According to SevenNet-0 (machine-learned potential), Sc₂Ga₂P₂SbAs (No. 25) (remark: doubtful: it relaxed to a cell whose proportions differ from the given one's by over 8%) has a V/N of 26.1 A^3/atom.

According to PET-OMat-S (machine-learned potential), HfWTe8 (P422) has a V/N of 30.3 A^3/atom.

According to MACE-MPA-0 (machine-learned potential), TaNbCo₆ (No. 123) (uniaxial [100] strain of -2%) has a V/N of 12.1 A^3/atom.

At the r2SCAN level, Ga4AlN5 (I-4m2) shows a V/N of 11.2 A^3/atom.

At the PBEsol level, NiAs-type molybdenum mononitride ((112̄0)-plane biaxial strain: -0.8%) shows a V/N of 9.7 A^3/atom. Experimentally, unstrained MoN (P63mc) has a volume of 10.01 Å³/atom (diffraction).

According to PET-MAD-S 1.6 (machine-learned potential), Ga₃P₂As (No. 156) has a V/N of 21.1 A^3/atom.

According to GFN1-xTB (tight binding), Cu (I4/mmm) has a V/N of 14.1 A^3/atom. When Cu (Fm-3m) is measured, the volume is 11.60 Å³/atom (diffraction).

According to MACE-MPA-0 (machine-learned potential), Hf₂Mo₃N₅ (No. 139) has a V/N of 11.1 A^3/atom.